formula & space group & case & theory & remark & compression modulus [GPa] & lab value \\
\hline
B2 NiMn & Pm-3m & constrained to the NiGa lattice & PBE & - & 147 & - \\
W2GeSi3 & Cm & - & PET-MAD-S 1.6 (machine-learned potential) & - & 193 & - \\
zirconium(III) nitride & Fm-3m & constrained to the InN lattice & PBE & - & 181 & unstrained ZrN (Fm-3m): bulk modulus = 248 GPa \\
Hg5S3Se2 & I-4m2 & - & PET-OMat-S (machine-learned potential) & - & 45 & - \\
ScNbC2 & P4/mmm & - & MACE-MPA-0 (machine-learned potential) & - & 228 & - \\
Fe6PtGe & P4/mmm & - & SevenNet-l3i5 (machine-learned potential) & doubtful: it relaxed to a cell whose proportions differ from the given one's by over 8% & 134 & - \\
K4HgAs2 & R-3m & - & PBEsol & - & 16 & - \\
Al3PSb2 & Imm2 & - & r2SCAN+D3(BJ) & - & 67 & - \\
rock salt columbium carbide & Fm-3m & - & PET-OMAD-S (machine-learned potential) & - & 265 & bulk modulus = 296 GPa \\
La2FeAlO6 & P4/mmm & - & PET-OMat-S (machine-learned potential) & - & 128 & - \\
L12 Ni3Pd & - & - & PBEsol & - & 215 & - \\
SrAl2TiO6 & P4/mmm & - & MACE-MPA-0 (machine-learned potential) & - & 184 & - \\
GeSi9 & I-4m2 & - & MACE-MPA-0 (machine-learned potential) & - & 84 & - \\
beta-HgS & F-43m & - & PET-MAD-S 1.6+D3(BJ) (machine-learned potential) & - & 57 & HgS (α (cinnabar), P3121): bulk modulus = 19.4 GPa (298 K) \\
Ta3Co8Al & C2/m & - & EAM (force field) & - & 207 & - \\
Pb4SeSTe2 & P2/m & - & PBEsol & - & 50 & - \\
SnSi7C8 & P3m1 & - & MACE-MPA-0 (machine-learned potential) & - & 204 & - \\
Li3TaSe2Te2 & Cc & - & MACE-MPA-0 (machine-learned potential) & - & 13 & - \\
Ca2OsGaO6 & Fm-3m & - & MACE-MPA-0 (machine-learned potential) & not the ground state & 164 & - \\
B2NP & R3m & - & GFN1-xTB (tight binding) & - & 214 & - \\
rock salt scandium monoarsenide & - & - & PBEsol & - & 94 & - \\
TiBiFe2O6 & R3 & - & PET-OMat-S (machine-learned potential) & - & 139 & - \\
Ni4SeTe3 & P4mm & - & LDA & - & 57 & - \\
Cu & Fm-3m & - & EAM (force field) & - & 139 & bulk modulus = 133 GPa (fcc) \\
YS & Fm-3m & on the lattice of ScS & PBEsol & - & 209 & - \\
Co2AlGa & Fm-3m & - & r2SCAN & - & 202 & - \\
Li3Au & Fm-3m & - & PET-OMAD-S (machine-learned potential) & - & 37 & - \\
Ge3CO8 & C2 & - & SevenNet-0+D3(BJ) (machine-learned potential) & - & 34 & - \\
beryllium selenide & P63/mmc & - & r2SCAN & - & 93 & BeSe (zinc blende (B3), F-43m): bulk modulus = 92.2 GPa (powder, 300 K) \\
manganese monotelluride & Cmc21 & - & r2SCAN & - & 40 & MnTe (P63/mmc): bulk modulus = 54 GPa \\
indium monoantimonide & F-43m & constrained to the GaSb lattice & PBEsol & - & 100 & unstrained InSb (zincblende, F-43m): bulk modulus = 47 GPa \\
Ta2NbN3 & P-6 & - & MACE-MPA-0 (machine-learned potential) & - & 362 & - \\